DFT results

ordered Na₀.₅Li₀.₅TaO₃ (R3) by mBJ → hole mass (harmonic mean over directions) 3.640 m_e
Sn₂BiSb₃Te₈ (Cm) by HSE06@PBE (remark: doubtful: the step to a band edge, which was taken from another method's bands, may not hold here) → calculated smallest direct gap 0.295 eV
InScZnO₄ (R3m), -0.8% biaxial strain in the (11-20) plane by GGA-PBEsol → calculated smallest direct gap 1.806 eV
ordered AlP₀.₇₅Sb₀.₂₅ (Amm2) by GGA-PBEsol → mean electron mass 0.30 m_e
δ-molybdenum mononitride (P6₃mc), +2.25% uniaxial strain along [0001], other dimensions held by GGA-PBE (remark: doubtful) → energy relative to the unstrained cell 10.78 meV/atom
Ta3V8W (R3m), +2.4% biaxial strain in the (0001) plane, other dimensions held by PET-OMat-S (machine-learned potential) → energy relative to the unstrained cell 22.55 meV/atom, mean in-plane stress, positive in tension 9.601 GPa
zincblende boron phosphide, -2.4% biaxial strain in the (110) plane by GGA-PBEsol → volume 11.1 Å³/atom; vs experiment: unstrained BP (F-43m): volume = 11.77 Å³/atom (diffraction)
IrPtSi₂ (P2₁/m), +1% biaxial strain in the (010) plane by LDA → density of states within about 0.2 eV of the Fermi level 0.157 states/eV per atom, energy relative to the unstrained cell 3.342 meV/atom, mean in-plane stress, positive in tension 3.587 GPa
ZrMn₆Al₃As₃ (P6̄m2), +1.5% biaxial strain in the (0001) plane by GGA-PBE → calculated band gap 0.00 eV
TiSiO₄ (titanium orthosilicate) (I4̄) by GGA-PBEsol → bulk modulus 102 GPa
ordered CdTe₀.₅S₀.₅ (P4̄m2) by BLYP → volume 32.9 Å³/atom
ordered Hf₀.₅Zr₀.₂₅Ti₀.₂₅O₂ (P4̄2m), -0.75% biaxial strain in the (001) plane by HSE → calculated smallest direct gap 5.209 eV
Ca₂TiSnO₆ (Pmm2) by GGA-PBEsol (remark: doubtful) → hole mass (harmonic mean over directions) 1.599 m_e
ordered GaTe₀.₅Se₀.₅, sheet by PBEsol+D3(BJ) (remark: doubtful) → electron affinity 3.71 eV
cubic mercuric telluride (F4̄3m), +2.4% uniaxial strain along [001] by revPBE+D3(BJ) → lowest optical phonon at the zone centre (negative if imaginary) 113.2 cm⁻¹
ilmenite-type magnesium metastannate (R3̄) by MACE-MPA-0 (machine-learned potential) → lowest optical phonon at the zone centre (negative if imaginary) 144.4 cm⁻¹
β-magnesium arsenide by LDA → elastic constant C33 98.26 GPa, elastic constant C44 29.56 GPa, Poisson's ratio (Hill average) 0.301, longitudinal speed of sound in a polycrystal 5.203 km/s, transverse speed of sound in a polycrystal 2.775 km/s, elastic Debye temperature 336.7 K
Cu₂Ni₃Sn₂ (Cm), +2.4% biaxial strain in the (100) plane, other dimensions held by GGA-PBE → mean distance to the nearest neighbour 2.455 Å, shortest distance from Sn to its first shell of neighbours 2.567 Å, longest distance from Sn to its first shell of neighbours 3.148 Å
CdNi₂Br₆, sheet, -2% uniaxial strain in its plane, at right angles to a shortest lattice vector by LDA → electron affinity 5.41 eV
PbTiN₂ (R3̄m) by PET-OMat-S (machine-learned potential) → volume 13.3 Å³/atom
Ga₂AlP₃ (P3m1), +2% biaxial strain in the (0001) plane, other dimensions held by GFN1-xTB (tight binding) → energy relative to the unstrained cell 8.873 meV/atom, mean in-plane stress, positive in tension 3.077 GPa
Pd₅InAs (P4/mmm), +1.5% biaxial strain in the (001) plane by LDA → density of states within about 0.2 eV of the Fermi level 0.168 states/eV per atom
Fe₂Co₂Pt (I4mm) by GGA-PBE → net moment 1.83 μB/atom
Ba₃SnNb₂O₉ (P3̄m1), +2.25% shear strain between [11-20] and [1-100] by GGA-PBEsol → hole mass (harmonic mean over directions) 0.496 m_e, energy relative to the unstrained cell 1.450 meV/atom, shear stress 1.344 GPa